InN [F-43m] | DFT-PBEsol | volume: 15.5 Å³ per atom [measured: InN (P63mc): volume 15.39 Å³/atom (diffraction)]